formula & symmetry & system & method & remark & result & measured \\
\hline
Bi$_{4}$O$_{4}$I$_{3}$Br & Pm & - & LDA & doubtful: it includes the strain energy of another functional's geometry & formation energy from the elements -1.1 eV atom⁻¹ & - \\
InCu$_{3}$O$_{2}$ & R$\bar{3}$m & - & SevenNet-0 (machine-learned potential) & doubtful: it relaxed to a cell whose proportions differ from the given one's by over 8% & lowest zone-center optical phonon frequency (negative if imaginary) 81.50 1/cm & - \\
RbNaF2 & P4/mmm & (110) surface, 10.6 Å film & PBEsol & - & EA 1.0 eV & - \\
Sr$_{2}$SnS$_{4}$ & Ama2 & Vac$_{Sr}$ (q = 0) defect (8-fold site), 28-atom supercell & r²SCAN & - & mean outward displacement of first-shell atoms from the defect site 0.099 Å; maximum host-atom displacement 0.488 Å & - \\
Cd$_{2}$P$_{3}$I & C2/c & - & PBE & - & average distance from I to its 2 nearest neighbors 3.044 Å & - \\
CaZn$_{4}$Cu & Cmmm & - & LDA & doubtful & alloy formation enthalpy from the P6/mmm parent compounds CaCu$_{5}$ and CaZn$_{5}$ -18.94 meV atom⁻¹ & - \\
TiWO5 & Pmn21 & (100) surface, 7.6 Å film & vdW-DF-C09 & doubtful: it includes the strain energy of another functional's geometry & surface energy per unit area 0.8 J/m² & - \\
LaRu4P12 & Im-3 & Ni substituting for Ru, 1 in 8 & vdW-DF-C09 & - & electronic density of states near the Fermi level (within about 0.4 eV) 0.148 states/eV per atom & - \\
Sc$_{3}$C$_{2}$F & P$\bar{3}$m1 & (11$\bar{2}$0) surface, thickness t = 8.3 Å & HSE06 & - & calculated E$_{g}$ (direct) 1.173 eV & - \\
chalcopyrite MgSnAs$_{2}$ & - & (110) surface, thickness t = 4.3 Å & HSE06@PBE & - & calculated E$_{g}$ (direct) 1.892 eV & - \\
VCr$_{2}$O$_{6}$ & P4$_{2}$/mnm & Fe$_{V}$ defect, 1 out of 4 & r²SCAN & doubtful: it includes the strain energy of another functional's geometry & energy of substitution 4.8 eV & - \\
monoclinic indium monoselenide & C2/m & 2D sheet, 2-layer-thick film & PBE+D3(BJ) & - & IP 5.5 eV & - \\
Ta$_{3}$Pb$_{3}$Se$_{4}$S$_{2}$ & P321 & - & LDA & - & calculated density 9.560 g/cc; ⟨d$_{NN}$⟩ 2.603 Å; lattice constant a 5.822 Å; cell parameter along the c axis 9.139 Å; average distance from Se to its 3 nearest neighbors 2.568 Å; average distance from S to its 3 nearest neighbors 2.443 Å & - \\
Cu (copper) & - & (001) surface, thickness t = 10.9 Å & rVV10 & doubtful: it includes the strain energy of another functional's geometry & surface energy per unit area 1.6 J/m² & Cu (Fm-3m): mean surface energy 1.67 J/m² (solid-vapour, used for boundary data at 1065 C) \\
NiFe & - & (110)-oriented film, roughly 9 Å in thickness, a {100} face of the cubic parent, outermost iron substituted with ruthenium & PBE & - & work function Φ 4.8 eV & - \\
alpha-quartz germanium dioxide & - & (0001) surface, thickness t = 5.8 Å & PBE & - & IP 8.2 eV & - \\
TiSiC$_{2}$ & P3m1 & (11$\bar{2}$0) surface, thickness t = 8.1 Å & HSE06 & - & IP 4.7 eV & - \\
Ba2ZnBi2 & Ibam & - & PBE & - & volume per atom 39 Å³/atom & volume 36.96 Å³/atom (200 K, diffraction) \\
Ni$_{2}$TlSe$_{2}$ & I4/mmm & (100) surface, thickness t = 7.6 Å & MACE-MPA-0 (machine-learned potential) & - & surface energy per unit area 0.2 J/m² & - \\
alpha-AuTi3 & Pm-3m & (111) surface, 11.6 Å film & PBE & - & electronic density of states near the Fermi level (within about 0.2 eV) 1.652 states/eV per atom & - \\
Sc$_{3}$AlGa$_{2}$N$_{6}$ & C2/m & Vac$_{Sc}$ (q = 0) defect (site 2 of 2), 36-atom supercell, referenced to the pure elements & PET-MAD-S 1.6+D3(BJ) (machine-learned potential) & - & energy of formation 9.4 eV & - \\
SnGeBiSb$_{3}$Te$_{8}$ & Pm & - & r²SCAN & - & volume per atom 33 Å³/atom & - \\
La5YO9 & P3m1 & neutral O vacancy (site 2 of 9), 45-atom cell, from the pure elements & SevenNet-l3i5 (machine-learned potential) & - & energy of formation 6.1 eV & - \\
HfNbO4 & P21/c & (001) face, film thickness 10.6 Å & BLYP & - & EA 3.3 eV & - \\